PBE+D3(BJ) gives Hf3ZrS8 (C2/m) (+3% uniaxial strain along [001]) a theoretical smallest valence-to-conduction band gap at the same k-point of 0.852 eV.

HSE06@PBE predicts that SiGe3O8 (Immm) (-3% biaxial strain in the (001) plane, other dimensions held) has a theoretical smallest valence-to-conduction band gap at the same k-point of 4.711 eV.

r²SCAN predicts that rock-salt NaCl (Fm-3m) has a theoretical smallest valence-to-conduction band gap at the same k-point of 6.025 eV. In experiments on it, the band gap is 8.75 eV (rock salt, mostly low-temperature values).

PBE0@PBE gives tetragonal BaSrZr2O6 (No. 123) ((001)-plane biaxial strain: +2.4%) a theoretical smallest valence-to-conduction band gap at the same k-point of 5.953 eV.

HSE06 gives tetragonal ordered GaP0.5As0.5 (No. 115) a theoretical smallest valence-to-conduction band gap at the same k-point of 1.720 eV. Experiment gives GaP0.5As0.5 (alloy, F-43m) a smallest direct gap of 2.04 eV (polycrystal, 1e+17 carriers per cm³, 300 K, electroreflectance).

LDA predicts that hexagonal La2O3 (P-3m1) has a theoretical smallest valence-to-conduction band gap at the same k-point of 3.818 eV. In experiments on La2O3 (C-form, Ia-3), the optical gap is 5.6 eV (film, onset of strong absorption, UV absorption edge).

HSE06 predicts that rhombohedral Na3H6TaO7 (No. 146) has a theoretical smallest valence-to-conduction band gap at the same k-point of 6.272 eV.

r²SCAN gives rhombohedral LiHgAs3O6 (No. 146) a theoretical smallest valence-to-conduction band gap at the same k-point of 2.637 eV.

r²SCAN gives monoclinic ScTaO4 (scandium orthotantalate) (No. 7) (+2% (010) biaxial strain, out-of-plane dimension fixed) a theoretical smallest valence-to-conduction band gap at the same k-point of 3.648 eV.

PW91 predicts that tetragonal ordered PbTe0.5S0.5 (No. 115) has a theoretical smallest valence-to-conduction band gap at the same k-point of 0.737 eV.

GGA-PBE gives tetragonal Ba2SrTi3O9 (No. 99) a theoretical smallest valence-to-conduction band gap at the same k-point of 2.374 eV.

HSE06 predicts that orthorhombic Pb2ZrTiO6 (lead zirconate titanate 50/50) (No. 38) has a theoretical smallest valence-to-conduction band gap at the same k-point of 3.314 eV.

HSE06@PBE gives monoclinic ordered Si2.5Ge0.5N4 (No. 9) a theoretical smallest valence-to-conduction band gap at the same k-point of 5.666 eV.

HSEsol gives orthorhombic WMo2Si6 (No. 21) ((010)-plane biaxial strain: +1.5%) a theoretical smallest valence-to-conduction band gap at the same k-point of 1.063 eV.

GGA-PBEsol gives rhombohedral AlInO3 (No. 161) (uniaxial strain ∥ [11-20]: -4.5%) a theoretical smallest valence-to-conduction band gap at the same k-point of 2.650 eV.

GLLB-SC predicts that cubic Cs2AgSbF6 (No. 225) has a theoretical smallest valence-to-conduction band gap at the same k-point of 5.049 eV.

GGA-PBE gives KSbS2 (C2/c) (+1.12% shear strain between [001] and [010]) a theoretical smallest valence-to-conduction band gap at the same k-point of 1.675 eV. As measured, unstrained KSbS2 (C2/c) has a band gap of 1.67 eV (polycrystal, 300 K, database entry flagged as not calculated).

HSE06 predicts that elpasolite cesium lithium lanthanum chloride (shear strain of +1.5% between the [001] and [110] directions) has a theoretical smallest valence-to-conduction band gap at the same k-point of 6.325 eV.

HSE06@PBE gives β-trimagnesium diarsenide a theoretical smallest valence-to-conduction band gap at the same k-point of 1.655 eV. Measurements on Mg3As2 (cubic, Ia-3) find a band gap of 2.6 eV.

PBE+D3(BJ) gives hexagonal ordered In0.5Ga0.5S (No. 186) (in the InGaSe2 lattice) a theoretical smallest valence-to-conduction band gap at the same k-point of 0.551 eV.

r²SCAN gives β-quartz beryllium difluoride a theoretical smallest valence-to-conduction band gap at the same k-point of 8.956 eV.

HSE06@PBE predicts that trigonal MgCd5S6 (No. 156) (in the MgCd5Se6 lattice) has a theoretical smallest valence-to-conduction band gap at the same k-point of 1.957 eV.

GGA-PBEsol predicts that monoclinic Pb2Se2VO8Cl (No. 4) (at a pressure of 6 GPa) has a theoretical smallest valence-to-conduction band gap at the same k-point of 1.044 eV.

HSE06@PBE predicts that orthorhombic TlGaSe2 (thallium gallium selenide) (No. 23) has a theoretical smallest valence-to-conduction band gap at the same k-point of 1.093 eV.